First-principles data

SevenNet-l3i5 (machine-learned potential) run on Ca₃TiCBi₂ in P-6m2 finished: isotropic shear modulus μ (Hill approximation) = 17.57 GPa, aggregate Young's modulus Y (VRH) = 48.06 GPa, second-order elastic constant C11 = 78.95 GPa, second-order elastic constant C12 = 59.00 GPa, second-order elastic constant C13 = 39.20 GPa, second-order elastic constant C33 = 112.3 GPa
SevenNet-0 (machine-learned potential) run on Mg5SnO6 in Cm finished: isotropic shear modulus μ (Hill approximation) = 33.99 GPa, aggregate Young's modulus Y (VRH) = 88.40 GPa, Poisson's ratio (Hill) = 0.300, polycrystalline P-wave velocity = 5.864 km/s, polycrystalline shear wave velocity = 3.133 km/s, Debye temperature (elastic) = 438.3 K
MACE-MPA-0 (machine-learned potential) run on AgCu₅Al₆ in Pmmm finished: isotropic shear modulus μ (Hill approximation) = 24.27 GPa, aggregate Young's modulus Y (VRH) = 67.69 GPa, Poisson's ratio (Hill) = 0.394, polycrystalline P-wave velocity = 4.888 km/s, polycrystalline shear wave velocity = 2.042 km/s, Debye temperature (elastic) = 285.6 K
PET-OMat-S (machine-learned potential) run on bismuth orthovanadate (BiVO₄) in Cmmm finished: isotropic shear modulus μ (Hill approximation) = 56.55 GPa, aggregate Young's modulus Y (VRH) = 150.3 GPa
DFT (r2SCAN) run on ZnScAlO₄ in Imma finished: isotropic shear modulus μ (Hill approximation) = 90.74 GPa, aggregate Young's modulus Y (VRH) = 233.2 GPa, Poisson's ratio (Hill) = 0.285, polycrystalline P-wave velocity = 8.199 km/s, polycrystalline shear wave velocity = 4.495 km/s
PET-OMat-S (machine-learned potential) run on Ta₃NbN₄ in C2/c finished: isotropic shear modulus μ (Hill approximation) = 178.2 GPa, aggregate Young's modulus Y (VRH) = 455.8 GPa, largest normal-mode wavenumber at the simulation cell's Brillouin-zone center = 637.1 1/cm, energy per atom referenced to the Imm2 atomic arrangement = -1.410 meV atom⁻¹, Poisson's ratio (Hill) = 0.279, polycrystalline P-wave velocity = 6.611 km/s
DFT-PBEsol run on CdZnTe₂ in P3m1 finished: isotropic shear modulus μ (Hill approximation) = 17.54 GPa, aggregate Young's modulus Y (VRH) = 46.52 GPa, second-order elastic constant C11 = 67.46 GPa, second-order elastic constant C12 = 33.90 GPa, second-order elastic constant C13 = 28.31 GPa
PBE+D3(BJ) run on gallium(III) phosphide (GaP) finished: isotropic shear modulus μ (Hill approximation) = 53.13 GPa, aggregate Young's modulus Y (VRH) = 131.2 GPa, second-order elastic constant C11 = 131.7 GPa, second-order elastic constant C12 = 57.97 GPa, second-order elastic constant C44 = 67.90 GPa; vs experiment: shear modulus = 55.3 GPa (isotropic average of measured elastic constants), Young's modulus = 140 GPa, C11 = 140.5 GPa (zinc blende, 300 K), C12 = 63 GPa (cubic, single crystal, 298 K), C44 = 70.33 GPa (single crystal, 300 K)
DFT-PBEsol run on CdZnIn4O8 in F-43m finished: isotropic shear modulus μ (Hill approximation) = 50.53 GPa, aggregate Young's modulus Y (VRH) = 135.8 GPa, second-order elastic constant C11 = 193.8 GPa, second-order elastic constant C12 = 119.9 GPa, second-order elastic constant C44 = 62.29 GPa
rigid-ion Morse (force field) run on Ba₂ZrSnO₆ in P4/mmm finished: isotropic shear modulus μ (Hill approximation) = 99.10 GPa, aggregate Young's modulus Y (VRH) = 248.2 GPa, second-order elastic constant C11 = 324.9 GPa, second-order elastic constant C12 = 88.79 GPa, second-order elastic constant C13 = 90.37 GPa, second-order elastic constant C33 = 315.0 GPa
PET-OMat-S (machine-learned potential) run on Al₃PAsSb in P3m1 finished: isotropic shear modulus μ (Hill approximation) = 35.91 GPa, aggregate Young's modulus Y (VRH) = 90.48 GPa, second-order elastic constant C11 = 114.1 GPa, second-order elastic constant C12 = 37.25 GPa, second-order elastic constant C13 = 32.71 GPa, second-order elastic constant C33 = 132.6 GPa
PET-OMat-S (machine-learned potential) run on FePtPdNi in Pmmm finished: isotropic shear modulus μ (Hill approximation) = 84.34 GPa, aggregate Young's modulus Y (VRH) = 211.0 GPa, Poisson's ratio (Hill) = 0.251, polycrystalline P-wave velocity = 4.467 km/s, polycrystalline shear wave velocity = 2.576 km/s, Debye temperature (elastic) = 356.9 K